First-principles data

| Compound | Space group | Case | Method | Result | measured |
|---|---|---|---|---|---|
| rhombohedral Li3CaMnN3 | R-3, rhombohedral | - | HSE06 hybrid DFT | calculated smallest direct gap 2.771 eV; largest spin moment on one atom 2.330 μB | band gap 1.19 eV (powder, diffuse reflectance) |
| PbB2GeO6 | R-3 | +3% biaxial strain in the (0001) plane | r2SCAN meta-GGA | calculated smallest direct gap 4.474 eV | - |
| trigonal InGaAlP3 | P3m1, trigonal | -2.25% [1-100] uniaxial strain | RPBE | calculated smallest direct gap 0.987 eV | - |
| AlPS4 | P-42c | - | r2SCAN meta-GGA | calculated smallest direct gap 3.146 eV | - |
| Al3PAsSb | P3m1 | - | B3PW91 | calculated smallest direct gap 1.691 eV | - |
| monoclinic Mg5ZnO6 | C2/m, monoclinic | - | HSE06@PBE | calculated smallest direct gap 5.784 eV | - |
| h-ScN | P63/mmc | -3% uniaxial strain along [0001] | PBEsol0 | calculated smallest direct gap 2.897 eV | unstrained ScN (rock-salt, Fm-3m): smallest direct gap 2.1 eV |
| rhombohedral LaY2ScO6 | R3, rhombohedral | - | HSE06 hybrid DFT | calculated smallest direct gap 6.024 eV | - |
| tetragonal CsNa2CuSe2 | P4mm, tetragonal | - | r2SCAN meta-GGA | calculated smallest direct gap 0.886 eV | - |
| hexagonal Zn2SeS | P63mc, hexagonal | - | HSE06@PBE | calculated smallest direct gap 2.630 eV | - |
| Cd5Se2Te3 | I-4m2 | +3.6% shear strain between [110] and [001] | HSE06 hybrid DFT | calculated smallest direct gap 1.358 eV | - |
| cubic Al3BN4 | P-43m, cubic | under biaxial strain of +2.4% in the (001) plane | HSE06@PBE | calculated smallest direct gap 4.355 eV | - |